## hexagonal SnO2 [P6222]
mBJ results
theoretical smallest direct gap: 3.987 eV
experimental value: SnO2 (P42/mnm): band gap = 3.7 eV (n-type)

## tetragonal SnS2 [I-42d]
PBE results
density: 3.277 g/cm³
mean distance to the nearest neighbour: 2.435 Å
lattice constant a: 6.129 Å
lattice constant c: 9.865 Å
mean distance from the Sn site to its 4 nearest neighbours: 2.435 Å
experimental value: SnS2 (hexagonal, P-3m1): density = 4.5 g/cm³

## SnSi3C2Ge2 [Pm], +4.5% shear strain between [001] and [010]
PET-OMAD-S (machine-learned potential) results
energy relative to the unstrained cell: 2.865 meV/atom
shear stress: 1.316 GPa

## hexagonal Cu5Nb [P6322]
PET-MAD-S 1.6 (machine-learned potential) results
volume: 12.7 Å³ per atom

## CuPt-ordered GaInP2, (0001) in-plane biaxial strain of -2%
LDA results
volume: 21.6 Å³ per atom

## trigonal MoFePAs [P3m1]
MACE-MPA-0 (machine-learned potential) results
shear modulus (Hill average): 92.42 GPa
Young's modulus (Hill average): 237.8 GPa
elastic constant C11: 255.7 GPa
elastic constant C12: 120.9 GPa
elastic constant C13: 162.9 GPa
elastic constant C33: 287.2 GPa

## monoclinic Ti3HfO8 [C2/m], uniaxially strained by +1.6% along [001]
GFN1-xTB (tight binding) results
remark: doubtful
mean electron mass: 1.31 electron masses

## cubic BAs [F-43m], (001) in-plane biaxial strain of -0.5%
SCAN results
volume: 13.5 Å³ per atom
experimental value: unstrained BAs (F-43m): volume = 13.63 Å³/atom (diffraction)

## Mg2TiSiO6 [R3], +3% uniaxial strain along [0001]
MACE-MPA-0 (machine-learned potential) results
lowest optical phonon at the zone centre (negative if imaginary): 203.8 cm⁻¹

## trigonal AlGaIn6N8 [P3m1], uniaxially strained by -1.5% along [0001]
PBEsol results
mean electron mass: 0.05 electron masses

## zinc-blende ZnS
GW (G0W0@PBEsol) results
theoretical smallest direct gap: 3.337 eV
experimental value: band gap = 3.6 eV (sphalerite)

## orthorhombic Ga2InP3 [Cmc21], uniaxially strained by +2% along [100]
GFN1-xTB (tight binding) results
volume: 23.6 Å³ per atom

## Sb2S3, 2D form, biaxial strain ε∥ = +2%
PW91 results
electron affinity: 4.92 eV

## cubic NiAs2 [Fm-3m]
r2SCAN results
energy of formation: -0.08 eV per atom

## orthorhombic Mo2S3Se [Pmm2]
GFN1-xTB (tight binding) results
remark: doubtful: it relaxed to a cell whose proportions differ from the given one's by over 8%
mean electron mass: 0.81 electron masses

## Cu2CoAl [P3m1]
PBEsol results
density: 7.482 g/cm³
mean distance to the nearest neighbour: 2.471 Å
lattice constant a: 2.613 Å
lattice constant c: 7.998 Å
mean distance from the Cu site to its 12 nearest neighbours: 2.573 Å

## orthorhombic AlGa3As4 [Pmm2]
MS2 results
mean electron mass: 0.08 electron masses

## cubic Hg3Tl [Pm-3m], in the MgHg3 lattice
PBE results
remark: doubtful
mean Fermi velocity: 13.62 10⁵ m/s

## SnSi3C4 [P-43m], -1% uniaxial strain along [111]
GFN1-xTB (tight binding) results
theoretical smallest direct gap: 2.050 eV

## rhombohedral Mg5S4Se [R3m]
LDA results
volume: 23.1 Å³ per atom

## rhombohedral YbNaS2 [R-3m]
r2SCAN results
remark: doubtful: two programs disagree under PBEsol; 4f levels left out
theoretical band gap: 2.76 eV
experimental value: band gap = 2.7 eV (optical absorption)

## tetragonal TaHfB2 [P4/mmm], in the HfTaC2 lattice
MACE-MPA-0 (machine-learned potential) results
lowest optical phonon at the zone centre (negative if imaginary): 122.7 cm⁻¹

## O3-ScNaO2 [R-3m], (0001) in-plane biaxial strain of -1.5%
GW (G0W0@PBEsol) results
theoretical smallest direct gap: 7.113 eV

## monoclinic ReW7 [C2/m]
optB88-vdW results
volume: 15.9 Å³ per atom

## orthorhombic GeSiO4 [Cmmm]
r2SCAN results
hole mass (harmonic mean over directions): 1.270 m_e

## Cs2LiLaI6 [Fm-3m]
SevenNet-0 (machine-learned potential) results
longitudinal speed of sound in a polycrystal: 2.171 km/s
transverse speed of sound in a polycrystal: 1.110 km/s
elastic Debye temperature: 103.1 K

## monoclinic Ga4ScYN6 [Cm]
GLLB-SC results
mean electron mass: 0.38 electron masses

## hexagonal InBNP [P-6m2], at p = 1 GPa
LDA (VWN) results
theoretical smallest direct gap: 0.799 eV

## Sc4Se3Te3, 2D form
PBE results
ionization potential: 5.36 eV

## monoclinic TiSi2O6 [C2]
HSEsol results
theoretical smallest direct gap: 5.967 eV

## orthorhombic VOTe [Pmn21]
PBEsol results
energy of formation: -1.11 eV per atom

## monoclinic NiPd3Co2Fe2 [P2/m]
PET-OMat-S (machine-learned potential) results
lowest optical phonon at the zone centre (negative if imaginary): 39.37 cm⁻¹